r2SCAN run on Sc4ZrN5 (space group Immm) finished: plasma energy ħω_p = 4.2 eV, rms electron speed at E_F = 0.76 ×10⁶ m/s, Allen–Dynes logarithmically averaged phonon energy = 46 meV, α²F(ω)/ω-weighted RMS phonon energy = 51 meV, λ⟨ω²⟩ = 750 meV², phonon energy at 50% of the integrated e-ph coupling strength λ = 54 meV
r2SCAN run on hexagonal AsTi (space group P63/mmc) finished: plasma energy ħω_p along a = 2.8 eV, ω_p (E ∥ c) = 2.1 eV
r2SCAN run on NiAs-type IrSn (space group P63/mmc) finished: plasma energy ħω_p = 6.5 eV, rms electron speed at E_F = 0.92 ×10⁶ m/s, Allen–Dynes logarithmically averaged phonon energy = 9.7 meV, α²F(ω)/ω-weighted RMS phonon energy = 12 meV, λ⟨ω²⟩ = 55 meV², phonon energy at 50% of the integrated e-ph coupling strength λ = 9.5 meV
r2SCAN run on hexagonal CaNi2Zn3 (space group P6/mmm) finished: plasma energy ħω_p = 4.6 eV, rms electron speed at E_F = 0.47 ×10⁶ m/s, electronic density of states N(E_F) for both spin directions = 0.56 per eV per atom, λ_e-ph = 0.32, electron-phonon coupling parameter for transport = 0.34, λ_tr-weighted median phonon energy = 16 meV
r2SCAN run on monoclinic Bi2Ni (space group C2/m) finished: plasma energy ħω_p = 4.2 eV, rms electron speed at E_F = 0.59 ×10⁶ m/s, electronic density of states N(E_F) for both spin directions = 0.46 per eV per atom, λ_e-ph = 0.52, electron-phonon coupling parameter for transport = 0.53, λ_tr-weighted median phonon energy = 7.9 meV
r2SCAN run on orthorhombic GeSc (space group Cmcm) finished: plasma energy ħω_p along a = 2.2 eV, plasma frequency along the b axis = 3.1 eV, ω_p (E ∥ c) = 5.8 eV
PBEsol + spin-orbit coupling run on tetragonal ordered Ta0.5Nb0.5C (space group P4/mmm) finished: plasma energy ħω_p along a = 7.7 eV, ω_p (E ∥ c) = 7.8 eV
r2SCAN run on AlB2-type B2Mg (space group P6/mmm) finished: plasma energy ħω_p = 7.1 eV, rms electron speed at E_F = 0.92 ×10⁶ m/s, Allen–Dynes logarithmically averaged phonon energy = 61 meV, α²F(ω)/ω-weighted RMS phonon energy = 66 meV, λ⟨ω²⟩ = 2900 meV², phonon energy at 50% of the integrated e-ph coupling strength λ = 66 meV [lab value: plasma energy = 6.3 eV (in the basal plane, 295 K, ellipsometry and reflectivity)]
PBEsol + spin-orbit coupling run on rhombohedral Mo2V2W (space group R-3m) finished: plasma energy ħω_p along a = 6.5 eV, ω_p (E ∥ c) = 5.4 eV
r2SCAN run on SmCuSn (space group P63mc) finished: plasma energy ħω_p = 1.8 eV, rms electron speed at E_F = 0.47 ×10⁶ m/s, electronic density of states N(E_F) for both spin directions = 0.13 per eV per atom, λ_e-ph = 0.09, electron-phonon coupling parameter for transport = 0.10, λ_tr-weighted median phonon energy = 14 meV
r2SCAN run on cubic Cu7Ni (space group Fm-3m) finished: plasma energy ħω_p = 6.3 eV, rms electron speed at E_F = 0.76 ×10⁶ m/s, electronic density of states N(E_F) for both spin directions = 0.30 per eV per atom, λ_e-ph = 0.09, electron-phonon coupling parameter for transport = 0.10, λ_tr-weighted median phonon energy = 20 meV
r2SCAN run on Al5Ge (space group Cmmm) finished: plasma energy ħω_p = 10.9 eV, rms electron speed at E_F = 1.41 ×10⁶ m/s, electronic density of states N(E_F) for both spin directions = 0.37 per eV per atom, λ_e-ph = 0.70, electron-phonon coupling parameter for transport = 0.63, λ_tr-weighted median phonon energy = 15 meV
r2SCAN run on hexagonal Al3Ni2Y (space group P6/mmm) finished: plasma energy ħω_p = 4.0 eV, rms electron speed at E_F = 0.50 ×10⁶ m/s, electronic density of states N(E_F) for both spin directions = 0.39 per eV per atom, λ_e-ph = 0.23, electron-phonon coupling parameter for transport = 0.23, λ_tr-weighted median phonon energy = 21 meV
PBEsol + spin-orbit coupling run on LaIrP (space group I41md) finished: plasma energy ħω_p = 2.9 eV, rms electron speed at E_F = 0.32 ×10⁶ m/s, electronic density of states N(E_F) for both spin directions = 0.62 per eV per atom, λ_e-ph = 0.90, electron-phonon coupling parameter for transport = 0.98, λ_tr-weighted median phonon energy = 12 meV [lab value: electron–phonon coupling constant = 0.67]
PBEsol + spin-orbit coupling run on rhombohedral ordered YSb0.2P0.8 (space group R-3m) finished: plasma energy ħω_p = 2.5 eV, rms electron speed at E_F = 0.57 ×10⁶ m/s, Allen–Dynes logarithmically averaged phonon energy = 17 meV, α²F(ω)/ω-weighted RMS phonon energy = 22 meV, λ⟨ω²⟩ = 87 meV², phonon energy at 50% of the integrated e-ph coupling strength λ = 18 meV
r2SCAN run on half-Heusler MgNiBi (space group F-43m) finished: plasma energy ħω_p = 5.7 eV, rms electron speed at E_F = 0.72 ×10⁶ m/s, Allen–Dynes logarithmically averaged phonon energy = 14 meV, α²F(ω)/ω-weighted RMS phonon energy = 17 meV, λ⟨ω²⟩ = 86 meV², phonon energy at 50% of the integrated e-ph coupling strength λ = 17 meV
PBEsol + spin-orbit coupling run on hexagonal BaPt5 (space group P6/mmm) finished: plasma energy ħω_p = 3.7 eV, rms electron speed at E_F = 0.46 ×10⁶ m/s, electronic density of states N(E_F) for both spin directions = 0.47 per eV per atom, λ_e-ph = 0.27, electron-phonon coupling parameter for transport = 0.30, λ_tr-weighted median phonon energy = 10 meV
r2SCAN run on SrNi2Ge2 (space group I4/mmm) finished: plasma energy ħω_p = 5.2 eV, rms electron speed at E_F = 0.54 ×10⁶ m/s, Allen–Dynes logarithmically averaged phonon energy = 8.0 meV, α²F(ω)/ω-weighted RMS phonon energy = 12 meV, λ⟨ω²⟩ = 120 meV², phonon energy at 50% of the integrated e-ph coupling strength λ = 7.1 meV
r2SCAN run on orthorhombic Ca2In (space group Pnma) finished: plasma energy ħω_p = 1.9 eV, rms electron speed at E_F = 0.27 ×10⁶ m/s, Allen–Dynes logarithmically averaged phonon energy = 8.7 meV, α²F(ω)/ω-weighted RMS phonon energy = 12 meV, λ⟨ω²⟩ = 49 meV², phonon energy at 50% of the integrated e-ph coupling strength λ = 8.2 meV
PBEsol + spin-orbit coupling run on tetragonal Au3In4La (space group P4/mmm) finished: plasma energy ħω_p = 5.0 eV, rms electron speed at E_F = 0.72 ×10⁶ m/s, electronic density of states N(E_F) for both spin directions = 0.43 per eV per atom, λ_e-ph = 0.49, electron-phonon coupling parameter for transport = 0.47, λ_tr-weighted median phonon energy = 7.4 meV
r2SCAN run on orthorhombic As2Ti (space group Pnnm) finished: plasma energy ħω_p along a = 1.2 eV, plasma frequency along the b axis = 2.1 eV, ω_p (E ∥ c) = 1.6 eV
r2SCAN run on hexagonal Cu4LaNi (space group P-6m2) finished: plasma energy ħω_p along a = 3.2 eV, ω_p (E ∥ c) = 5.3 eV
r2SCAN run on hexagonal GeNTi2 (space group P63/mmc) finished: plasma energy ħω_p = 5.2 eV, rms electron speed at E_F = 0.52 ×10⁶ m/s, Allen–Dynes logarithmically averaged phonon energy = 28 meV, α²F(ω)/ω-weighted RMS phonon energy = 37 meV, λ⟨ω²⟩ = 630 meV², phonon energy at 50% of the integrated e-ph coupling strength λ = 29 meV
r2SCAN run on tetragonal GeHfTe (space group P4/nmm) finished: plasma energy ħω_p along a = 4.4 eV, ω_p (E ∥ c) = 1.0 eV